Calculated properties

1. hcp Ru (space group P6<sub>3</sub>/mmc, No. 194), under biaxial strain of -1.6% in the (0001) plane: GW (G0W0 from PBEsol) calculated E<sub>g</sub> 0.00 eV [observed: unstrained Ru (P63/mmc): band gap = 0 eV (a metal, no gap)]
2. TlGaF<sub>6</sub> (space group R-3, No. 148): r2SCAN meta-GGA ΔE<sub>f</sub> -2.44 eV/atom
3. VNO<sub>2</sub>Cl<sub>6</sub> (space group Cmmm, No. 65): MACE-MPA-0+D3(BJ) (machine-learned potential) volume per atom 25.1 Å³/atom
4. tetragonal Ru<sub>2</sub>Si<sub>3</sub> (space group P-4c2, No. 116): r2SCAN meta-GGA volume per atom 13.8 Å³/atom [observed: volume = 13.47 Å³/atom (diffraction)]
5. GaAlPAs (space group Pmm2, No. 25), (001) in-plane biaxial strain of -3%, no out-of-plane cell relaxation: GFN1-xTB (tight binding) total energy per atom referenced to zero strain 20.24 meV/atom, mean in-plane normal stress in the tension-positive convention -5.254 GPa
6. Os<sub>3</sub>Pd<sub>4</sub> (space group C2/m, No. 12), constrained to the Fe<sub>3</sub>Pd<sub>4</sub> lattice: HSE12s calculated E<sub>g</sub> 0.00 eV
7. Mn3Ge (space group I4/mmm): HSE06 hybrid DFT magnetic moment 0.30 μB per atom [observed: saturation moment per atom = 0.23 μB (D0_22, 298 K, composition Mn3.4Ge)]
8. WMn<sub>2</sub>InB<sub>4</sub> (space group Pmmm, No. 47): DFT (PBEsol) volume per atom 9.8 Å³/atom